Calculated properties

At the HSE06 level, lead zirconium oxide (PbZrO₃) (No. 129) shows a calculated band gap of 3.67 eV. At the r2SCAN level, scandium hafnium nitride (Sc₃HfN₄) (No. 194) shows a bulk modulus of 229 GPa. At the HSE06 level, CsGaOCl₂ (No. 57) (temperature: 300) shows a lattice thermal conductivity in its best direction at 300 K by the Boltzmann equation in HSE06 of 1.19 W/(m K), a mean lattice thermal conductivity with one isotope of each element at 300 K by the Boltzmann equation in HSE06 of 0.60 W/(m K), a share of the heat-carrying phonons' scattering that is by four-phonon collisions at 300 K by the Boltzmann equation in HSE06 of 24.9 %, a free path beyond which half of the heat is carried at 300 K by the Boltzmann equation in HSE06 of 2.0 nm, a lattice thermal conductivity along a at 300 K by the Boltzmann equation in HSE06 of 0.31 W/(m K) and a lattice thermal conductivity along b at 300 K by the Boltzmann equation in HSE06 of 0.29 W/(m K). At the r2SCAN+rVV10 level, Sr4O3 (R-3m) shows a bulk modulus of 58 GPa. As measured, InS (Pnnm) has a formation enthalpy of -133.9 kJ/mol, or -0.6939 eV/atom (298 K). According to r2SCAN, indium sulfide (InS) (No. 12) has a formation energy of -0.66 eV/atom. At the HSE06 level, Hf2GeO6 (P42/mnm) shows a volume of 11.4 Å³/atom. At the r2SCAN level, PtIr₂TeSe₅ (No. 62) shows a bulk modulus of 70 GPa. According to HSE06, Ba2Bi2TiNb2O12 (R-3m) has a formation energy of -2.50 eV/atom. At the r2SCAN level, the (111) surface plane of mercury arsenide (HgAs₂) (No. 33) (remark: may be polar) shows a surface energy of 0.38 J/m2. At the HSE06 level, stannite Cu2HgSiTe4 (I-42m) shows a calculated least direct gap of 0.84 eV. According to r2SCAN, hafnium tantalum iron antimonide (HfTa₆Fe₈Sb₇) (No. 146) has a density of 11.44 g/cm³, an energy above competing phases of 75 meV/atom and a cohesive energy of 5.10 eV/atom. At the r2SCAN+rVV10 level, the (211) Au₃Ge₅P₆ surface (No. 217) (remark: perhaps lowered by a distortion) shows a surface energy of 0.98 J/m2. Measurements on NbO2 (I41/a) find a volume of 11.72 Å³/atom (diffraction). At the r2SCAN, at 300 K with vibrations level, NbO2 (P21/c) shows a volume at 300 K with vibrations by r2SCAN of 11.80 Å³ per atom. At the r2SCAN level, GaGeCN (No. 156) shows a calculated band gap of 2.37 eV. According to r2SCAN, AlCrZr12N16 (P4/mmm) has a least plasma energy over polarisations of 4.77 eV, a ratio of the second-greatest to the greatest of the three principal plasma energies of 1, a share of sunlight that a flat surface absorbs of 47 %, a transmittance of daylight through a film 200 nm thick of 6 %, a plasmonic quality −ε1/ε2 at 555 nm of 0.00 and a reflectance at 555 nm of 10 %. At the r2SCAN+U level, magnesium nickel oxide (Mg₇NiO₈) (No. 123) shows a largest atomic moment of 1.66 μB, a magnetisation of 0.00 T and a lead of parallel spins over the best other order of -84 meV per magnetic atom. In the lab, LiInTe2 (chalcopyrite, I-42d) shows a band gap of 1.46 eV. At the HSE06 level, lithium indium telluride (LiInTe₂) (No. 166) shows a calculated band gap of 0.22 eV. At the r2SCAN level, calcium cobalt oxide (CaCo₂O₄) (No. 63) shows a volume of 9.4 Å³/atom. According to r2SCAN, CaMnNCl (No. 59) has a largest atomic moment of 3.40 μB, a magnetisation of 0.00 T and a lead of parallel spins over the best other order of -628 meV per magnetic atom. According to r2SCAN, AuO (P21/c) has a bulk modulus of 90 GPa. At the r2SCAN level, the (10-17) surface plane of sodium indium sulfide (NaInS₂) (No. 166) shows a surface energy of 0.43 J/m2. At the HSE06 level, thallium calcium telluride (Tl₂CaTe₂) (No. 166) shows a calculated band gap of 1.02 eV. At the r2SCAN level, the (131) surface plane of BaAl₃ intermetallic (No. 63) shows a surface energy of 0.80 J/m2. At the HSE06 level, Zn₅(NH₃)₂(NO₃)₂(OH)₈ (No. 12) shows a calculated band gap of 4.85 eV. According to r2SCAN, for the best-conducting or the mean polarisation, magnesium scandium oxide (Mg₃ScO₄) (No. 221) has an energy of the lowest plasmon for the best-conducting or the mean polarisation of 2.22 eV. At the HSE06 level, HfSnGeS₄ (No. 62) (carriers: electrons) shows a least vertical distance from the electrons' band to the next, near its edge, in HSE06, up to 5 eV of 0.00 eV and a limited density-of-states mass of the electrons in HSE06 of 0.93 mₑ. According to r2SCAN, quasi-harmonic to first order, yttrium ruthenium oxide (Y₃RuO₆) (No. 148) has a mean linear thermal expansion at 300 K by r2SCAN of 8.7 10⁻⁶/K, a mean linear thermal expansion from 300 to 1000 K by r2SCAN of 10.0 10⁻⁶/K, a mean Grüneisen parameter at 300 K by r2SCAN of 1.68 and a thermal pressure coefficient at 300 K by r2SCAN of 4.25 MPa/K. According to r2SCAN, ZrPd₂ intermetallic (No. 139) has a root-mean-square Fermi velocity of 4.75 10⁵ m/s, a plasma frequency along a of 4.81 eV, a plasma frequency along b of 4.81 eV and a plasma frequency along c of 3.53 eV. At the r2SCAN level, aluminum fluoride (AlF₃) (No. 182) shows an electronic permittivity by r2SCAN of 2.04. At the r2SCAN+rVV10 level, silver mercury gallium telluride (AgHg₂GaTe₄) (No. 121) (temperature: 300) shows a lattice thermal conductivity along c at 300 K by the Boltzmann equation in r2SCAN of 0.41 W/(m K). According to r2SCAN, the (10-10) surface plane of lithium silicide (Li₇Si₂) (No. 164) has a surface energy of 0.63 J/m2. At the r2SCAN+rVV10 level, InSbSe (No. 6) shows a density of 5.23 g/cm³, an energy above competing phases of 29 meV/atom and a cohesive energy of 3.12 eV/atom.